Calculated properties

antifluorite rubidium oxide / GW (G₀W₀@PBE) / theoretical band gap Eg 2.66 eV
monoclinic ordered Zr0.5Ti0.5O2 (P2/c, no. 13), (001) in-plane biaxial strain of +2.4%, no out-of-plane cell relaxation / GGA-PBEsol / theoretical band gap Eg 2.58 eV [observed: unstrained Zr0.5Ti0.5O2 (alloy, Pbcn): band gap 3.65 eV (diffuse reflectance at room temperature)]
alpha-zinc sulfate, uniaxial strain ε = +1.6% along [010] / HSE06@PBE / theoretical band gap Eg 6.13 eV
monoclinic ordered Sc0.5Ga0.5N (P2/m, no. 10) / LDA / theoretical band gap Eg 0.78 eV
tetragonal SnTiSr2O6 (I4/m, no. 87), -1.5% (100) biaxial strain / GGA-PBEsol / theoretical band gap Eg 3.17 eV
ZrTiCo2P2 (P-4m2) / GGA-PBEsol / theoretical band gap Eg 1.15 eV
paraelectric lithium niobate (R-3c, no. 167), -1.5% (0001) biaxial strain / HSE06@PBE / theoretical band gap Eg 4.66 eV [observed: unstrained LiNbO3 (R3c): band gap 4.0 eV (approximate)]
WMoO6 (Fm-3m), -1.2% biaxial strain in the (001) plane / HSE06@PBE / theoretical band gap Eg 1.48 eV
hexagonal ZrWS2Te2 (P-6m2, no. 187) / HSE06 / theoretical band gap Eg 0.00 eV
tetragonal Pd3Fe (P4/mmm, no. 123) / revPBE (remark: not the ground state) / theoretical band gap Eg 0.00 eV [observed: Pd3Fe (Pm-3m): band gap 0 eV (a metal, no gap)]
cubic thallium iodide (Fm-3m, no. 225), -0.5% (001) biaxial strain / GGA-PBE / theoretical band gap Eg 2.19 eV [observed: unstrained TlI (Cmcm): band gap 2.8 eV]
tetragonal ordered HfGe0.5Si0.5O4 (I-4, no. 82), P = 12 GPa / PBE0@PBE / theoretical band gap Eg 7.57 eV
Mg3Cu3As4 (P-43m), +2% biaxial strain in the (001) plane / revPBE+D3(BJ) / theoretical band gap Eg 0.00 eV
Al4PAs2Sb (R3m), -0.5% uniaxial strain along [0001] / LDA / theoretical band gap Eg 0.39 eV
BaAg2TiSe4 (I222) / GGA-PBEsol (remark: doubtful: the gap is so narrow that the bands may be crossed or inverted) / theoretical band gap Eg 0.03 eV
orthorhombic ordered Sn0.75Si0.25O2 (Cmmm, no. 65), P = 5 GPa / AM05 / theoretical band gap Eg 1.30 eV